α-Ge3N4 (under biaxial strain of +1.2% in the (11-20) plane) was studied in HSE06 hybrid DFT, where its theoretical energy gap equals 3.7 eV.
In3GaAs4 (space group P-43m) (on the lattice of In3GaSb4) was studied in DFT (PBEsol), where its theoretical energy gap equals 0.0 eV. In the lab, unstrained In0.75Ga0.25As (alloy, F-43m) shows a band gap of 0.57 eV (12 K, band-to-band photoluminescence peak).
Within HSE06 hybrid DFT, InBN2 (space group P-4m2, #115) (under an applied pressure of 3 GPa) is found to have a theoretical energy gap of 2.0 eV.
Within TPSS, Pd2RbCs3H8 (space group P-4, #81) is found to have a theoretical energy gap of 3.2 eV.
In2Te5 (space group I4/m, #87) was studied in HSE06 hybrid DFT, where its theoretical energy gap equals 1.7 eV.
ZrSc2CaO6 (space group R3, #146) was studied in r2SCAN+D3(BJ), where its theoretical energy gap equals 4.9 eV.
SnSbO2I (space group I4mm, #107) was studied in B3PW91, where its theoretical energy gap equals 2.4 eV.
Within HSE06 hybrid DFT, ScK3Cl6 (space group R-3, #148) (uniaxial [0001] strain of +0.8%) is found to have a theoretical energy gap of 5.8 eV.
Within HSE06 hybrid DFT, WRuCN (space group Pmn2_1, #31) is found to have a theoretical energy gap of 0.0 eV.
Au2AsPSe8 (space group P1, #1) was studied in PBE0-1/3, where its theoretical energy gap equals 2.8 eV.
Within HSE06 hybrid DFT, WSnSSe3 (space group P3m1, #156) (cell parameters taken from TiWSSe3) is found to have a theoretical energy gap of 0.0 eV.
Bi4Sb2S3 (space group P-3m1, #164) (under biaxial strain of +0.75% in the (0001) plane) was studied in DFT-LDA, where its theoretical energy gap equals 0.3 eV.
Within r2SCANh, B2Se3 (space group Cmc2_1, #36) is found to have a theoretical energy gap of 2.7 eV.
CsAgPo (space group P4/nmm) (+1% biaxial strain in the (001) plane) was studied in r2SCAN+SOC, where its theoretical energy gap equals 0.2 eV.
LiRbK2OI2 (space group I4mm) was studied in PBEsol0, where its theoretical energy gap equals 3.7 eV.
NiPtZr2Ge2 (space group R3m, #160) was studied in GW (G0W0@r2SCAN), where its theoretical energy gap equals 1.3 eV.
CoMnLa2Si6 (space group Amm2, #38) (under biaxial strain of -0.75% in the (001) plane) was studied in MGGAC, where its theoretical energy gap equals 0.0 eV.
Within M05, ScCsTe2 (space group R3m, #160) is found to have a theoretical energy gap of 2.5 eV.
In2Al2P3Bi (space group Amm2, #38) was studied in r2SCAN meta-GGA, where its theoretical energy gap equals 0.4 eV.
Within DSH, MgHfSiO5 (space group Cc) (at 4 GPa) is found to have a theoretical energy gap of 8.1 eV.
Within evGW0@PBEsol, Ba4BiAsO8 (space group Cmmm) (on the lattice of Ba4BiSbO8) is found to have a theoretical energy gap of 2.7 eV.
Within HISS, MgCd3S4 (space group Amm2, #38) is found to have a theoretical energy gap of 3.0 eV.
Within HSE03, TiMnTe4 (space group P-3m1) is found to have a theoretical energy gap of 0.0 eV.
B2AsP (space group P-4m2, #115) was studied in QSGW, where its theoretical energy gap equals 1.9 eV.